| formula | symmetry | case | experiment | theory | remark | result |
|---|---|---|---|---|---|---|
| Zr$_3$Cu$_2$ | I4/mmm, No. 139 | - | - | HSE12s | - | calculated electronic band gap 0.00 eV |
| ordered Sn$_{0.5}$Ge$_{0.25}$Si$_{0.25}$ | P3m1, No. 156 | - | - | PET-OMat-S (machine-learned potential) | without LO-TO splitting | top zone-centre optical mode 414 cm^-1 |
| Ni3Fe | I4/mmm | - | - | PET-OMat-S (machine-learned potential) | - | highest zone-center phonon frequency of the computed cell 273.3 cm^-1 |
| MnZrF$_6$ | Fm-3m, No. 225 | in the MnTiF$_6$ lattice | - | DD-r2SCANH | - | max. atomic spin moment m$_s$ 4.438 μ_B |
| RuNi | Pmmn, No. 59 | - | - | PBEsol+DMFT | - | largest paramagnetic-state d-shell local moment at long times 0.134 μ_B; largest unscreened (instantaneous) d-shell local moment 1.573 μ_B; quasiparticle mass enhancement 1.471 |
| ScHf2Cu3 | P4/mmm | - | - | HISS | - | lowest q = 0 optical phonon frequency ν$_{opt}$ (minus sign if imaginary) 63.65 cm^-1 |
| ScGaN2 | R-3m | +2.4% uniaxial strain along [11-20] | - | r2SCAN | - | lattice parameter c 14.84 Å; theoretical density 5.610 g/cm³; mean nearest-neighbor separation 2.118 Å; distance from gallium to the closest atom in its first coordination shell 2.092 Å; maximum distance from Ga to its first-shell neighbors 2.204 Å; avg. transverse strain ε$_T$ -0.594 % |
| AlHf$_4$N$_4$ | I4/m, No. 87 | - | - | r2SCAN | - | lowest q = 0 optical phonon frequency ν$_{opt}$ (minus sign if imaginary) 107.2 cm^-1 |
| Ti$_2$Ni | I4/mmm, No. 139 | - | - | LDA | without LO-TO splitting | top zone-centre optical mode 336 cm^-1 |
| V3Zn6Al2Ga | C2/m | -2.25% biaxial strain in the (001) plane, other dimensions held | - | PBEsol | - | electronic density of states near the Fermi level (within about 0.4 eV) 0.374 states/eV per atom; strain energy 15.28 meV/atom; average in-plane normal stress (+ tensile, − compressive) -8.587 GPa |
| YCN2F | Cmcm | - | - | PBEsol | - | electron band mass 0.54 m₀ |
| Zr$_2$AgIn | Cmmm, No. 65 | - | - | HSE03 | - | atomic volume 20.9 Å3/atom |
| GeSi$_2$ | I4$_1$/amd, No. 141 | - | - | r2SCAN | - | lowest q = 0 optical phonon frequency ν$_{opt}$ (minus sign if imaginary) 111.8 cm^-1; average lattice thermal conductivity at 300 K 71.77 W/m-K; in-plane (⊥ c) lattice thermal conductivity at 300 K 80.86 W/m-K; direction-averaged lattice contribution to the thermal conductivity at 300 K with every element isotopically pure 84.24 W/m-K |
| CaAg$_2$Ga | R-3m, No. 166 | - | - | r2SCAN | - | electronic density of states near the Fermi level (within about 0.2 eV) 0.367 states/eV per atom; ⟨v$_F$⟩ 8.600 10⁵ m/s; intraband plasma frequency ω$_p$ (isotropic average) 6.108 eV; ab-plane unscreened plasma frequency 6.624 eV; free-carrier plasma energy in the c direction 4.917 eV; orientationally averaged ρλ figure of merit 12.61 10⁻¹⁶ Ω m² |
| In$_2$Ag$_2$SnSb | P4mm, No. 99 | - | - | LDA | - | atomic volume 22.7 Å3/atom |
| L21 TaCo$_2$Al | - | -2.25% strain along the [110] axis, no transverse cell relaxation | unstrained TaCo2Al (L2_1, Fm-3m): saturation moment per atom = 0.375 μB | WC | - | net magnetization 0.48 μB/atom |
| AgAl$_3$ | Pmmm, No. 47 | in the NiAl$_3$ lattice | - | PBEsol | doubtful: two programs disagree under PBEsol | ⟨v$_F$⟩ 10.04 10⁵ m/s |
| CsK$_2$TlCl$_4$ | P2/m, No. 10 | - | - | LDA | - | calculated minimum direct band gap 3.843 eV |
| ZrVSi | P4/nmm | - | volume = 16.41 Å³/atom (diffraction) | PBEsol | - | atomic volume 15.9 Å3/atom |
| Ca$_2$Pt$_3$Si | R-3m, No. 166 | - | - | HSE06 | - | lowest q = 0 optical phonon frequency ν$_{opt}$ (minus sign if imaginary) 75.07 cm^-1 |
| Zn2STe | P3m1 | - | - | HSE06 | without LO-TO splitting | top zone-centre optical mode 328 cm^-1 |
| AgCd$_2$AlS$_4$ | I-42m, No. 121 | - | - | r2SCAN+D4 | - | atomic volume 23.0 Å3/atom |
| MoNi$_3$ | Pmmm, No. 47 | - | - | r2SCAN | - | electronic density of states near the Fermi level (within about 0.2 eV) 0.981 states/eV per atom; ⟨v$_F$⟩ 3.041 10⁵ m/s; intraband plasma frequency ω$_p$ (isotropic average) 5.343 eV; orientationally averaged ρλ figure of merit 7.480 10⁻¹⁶ Ω m² |
| BaAsF | Cmcm, No. 63 | +2% (001) biaxial strain | - | rev-vdW-DF2 | - | atomic volume 24.9 Å3/atom |
| MgHg3Te4 | P-4m2 | - | - | PET-MAD-S 1.6 (machine-learned potential) | without LO-TO splitting | top zone-centre optical mode 258 cm^-1 |
| Sr$_4$TiSnO$_8$ | C2/m, No. 12 | - | - | r2SCAN | doubtful | reciprocal of the direction-averaged inverse hole effective mass 1.602 m₀ |
| Hf$_2$ZrRh$_6$Ga$_3$ | Immm, No. 71 | - | - | PBEsol | - | electronic density of states near the Fermi level (within about 0.4 eV) 0.298 states/eV per atom; Voigt–Reuss–Hill shear modulus 79.65 GPa; Hill Young's modulus E$_H$ 211.7 GPa; highest zone-center phonon frequency of the computed cell 225.3 cm^-1; enthalpy of mixing ΔH$_{mix}$ from the I4/mmm end members HfRh$_2$Ga and ZrRh$_2$Ga -0.142 meV/atom; Voigt-Reuss-Hill Poisson ratio ν$_{VRH}$ 0.329 |
| cobaltite (CoAsS) | - | - | - | HSE06 | - | formation energy per atom -0.50 eV per atom |
| ordered SrS$_{0.2}$Se$_{0.8}$ | I4/mmm, No. 139 | P = 2 GPa | - | r2SCAN | - | lowest q = 0 optical phonon frequency ν$_{opt}$ (minus sign if imaginary) 43.79 cm^-1; mean high-frequency relative permittivity 4.688; long-wavelength index of refraction (isotropic average) 2.165; birefringence (n$_e$ − n$_o$) -0.002 |
| AlAu | P-3m1, No. 164 | 4:4 superlattice | - | SCAN+rVV10 | - | atomic volume 16.6 Å3/atom |
| Ba$_2$SrNb$_2$O$_8$ | R-3m, No. 166 | in the Ba$_2$SrV$_2$O$_8$ lattice | - | r2SCAN | - | calculated minimum direct band gap 5.448 eV |
| Sr2PtO4 | Cmmm | - | - | rMS-RPBEl | - | reciprocal of the direction-averaged inverse hole effective mass 1.579 m₀ |